crystal & symmetry & case & experiment & method & remark & volume [A^3/atom] \\
\hline
tetragonal Pt3Pd5Si4 & I-42m, #121 & - & - & MACE-MPA-0 (machine-learned potential) & - & 15.6 \\
Sc2AuAl & P4/mmm & - & - & vdW-DF2 & - & 20.7 \\
zircon-type hafnium orthosilicate & - & -1% (110) biaxial strain & unstrained HfSiO4 (I41/amd): volume 10.73 Å³/atom (diffraction) & r2SCAN & - & 10.7 \\
rhombohedral AuScTe2 & R3m, #160 & - & - & PBEsol & - & 28.1 \\
rhombohedral CuAuCl6 & R-3, #148 & - & - & PBEsol & - & 21.8 \\
orthorhombic PtNa2Se2 & Cmc21, #36 & +1.2% [010] uniaxial strain & - & LDA & - & 21.2 \\
rutile WO2 & P42/mnm & -0.5% biaxial strain in the (100) plane & unstrained WO2 (P21/c): volume 11.09 Å³/atom (diffraction) & TM & - & 11.1 \\
orthorhombic CuSiO3 (copper metasilicate) & Pmma, #51 & - & CuSiO3 (R-3): volume 15.50 Å³/atom (diffraction) & SevenNet-0+D3(BJ) (machine-learned potential) & not the ground state & 11.4 \\
ScAl4N5 & I-4m2 & - & - & LDA & - & 11.0 \\
monoclinic FeV2NbTi2 & C2/m, #12 & -4.5% (100) biaxial strain & - & PBEsol & - & 14.0 \\
rhombohedral Li4AgNBr2 & R-3m, #166 & - & - & PBEsol & - & 15.8 \\
rhombohedral Nb2TiSi2C5 & R3m, #160 & - & - & r2SCAN & - & 12.5 \\
trigonal ZrSSe & P3m1, #156 & - & - & rev-vdW-DF2 & - & 23.9 \\
AgCu2PS4 & Pmn21 & - & - & HSE06 & - & 18.9 \\
B4P3Sb & P3m1 & +0.5% uniaxial strain along [1-100] & - & PBEsol+D3(BJ) & - & 12.8 \\
monoclinic Nb2Mg2O7 & C2/m, #12 & - & - & r2SCAN & - & 13.4 \\
BaSrCa2Sb2O & I4mm & -3.6% biaxial strain in the (001) plane & - & r2SCAN & - & 28.0 \\
triclinic InZn3AgTe5 & P1, #1 & - & - & PBEsol & - & 29.8 \\
orthorhombic AlPt4Ti & Cmmm, #65 & +1% (001) biaxial strain & - & HSE06 & - & 15.1 \\
tetragonal In4SbPBi2 & I-4, #82 & - & - & r²SCAN+rVV10 & - & 33.5 \\
As2Te2Se & Immm & - & - & r2SCAN & - & 26.6 \\
MgScNO & P4/mmm & - & - & vdW-DF3-opt1 & - & 10.5 \\
trigonal ThNa2Sb2 & P-3m1, #164 & - & - & r²SCAN+D3(BJ)-ATM+SOC & - & 31.2 \\
TaFeIrAl & F-43m & - & - & LDA & - & 13.7 \\